First-principles data

Crystal & Symmetry & Method & Result & measured \\
\hline
TlScIn2Br6 & R-3, no. 148 & hybrid DFT (HSE06) & calculated smallest direct gap 3.24 eV; calculated Eg^SOC 3.14 eV; calculated smallest direct gap including spin–orbit coupling (SOC) 3.14 eV & - \\
PaSbSe4 & C2/m & hybrid DFT (HSE06) & calculated smallest direct gap 1.86 eV; calculated Eg^SOC 1.43 eV; calculated smallest direct gap including spin–orbit coupling (SOC) 1.64 eV & - \\
Sr6N3H2Br & P-3m1, no. 164 & hybrid DFT (HSE06) & calculated smallest direct gap 2.82 eV; calculated Eg^SOC 2.81 eV & - \\
LaYbS3 & Cmcm, no. 63 & hybrid DFT (HSE06) & calculated smallest direct gap 1.79 eV & LaYbS3 (Pnma): band gap = 1.6 eV (diffuse reflectance) \\
Ti3GeO7 & P21/m & GW (G0W0@r2SCAN) & calculated smallest direct gap 3.79 eV; QP renormalization factor Z_VBM 0.75; spectral weight of the quasiparticle peak at the CBM 0.73; calculated Eg^SOC 3.38 eV; calculated smallest direct gap including spin–orbit coupling (SOC) 3.79 eV & - \\
K2LiPu3O12 & R-3m, no. 166 & hybrid DFT (HSE06) & calculated smallest direct gap 2.59 eV & - \\
Ag2Co3F8 & C2/m, no. 12 & hybrid DFT (HSE06) & calculated smallest direct gap 3.29 eV & - \\
C8H14NO7V & P-1, no. 2 & hybrid DFT (HSE06) & calculated smallest direct gap 3.46 eV; calculated Eg^SOC 3.46 eV & - \\
NiCrSbO6 & P42nm, no. 102 & hybrid DFT (HSE06) & calculated smallest direct gap 1.05 eV; calculated Eg^SOC 0.95 eV & - \\
KNH2 & P21/m & hybrid DFT (HSE06) & calculated smallest direct gap 3.68 eV; calculated Eg^SOC 3.68 eV & - \\
CrAsO4 & Pnma & GW (G0W0@r2SCAN) & calculated smallest direct gap 3.68 eV; calculated Eg^SOC 3.65 eV; magnitude of the valence-band-edge exchange splitting 1.68 eV; CBM splitting between the two spin channels 0.56 eV; QP renormalization factor Z_VBM 0.72; spectral weight of the quasiparticle peak at the CBM 0.73 & - \\
CaNiOTe & P21/m, no. 11 & hybrid DFT (HSE06) & calculated smallest direct gap 1.54 eV; calculated Eg^SOC 1.26 eV & - \\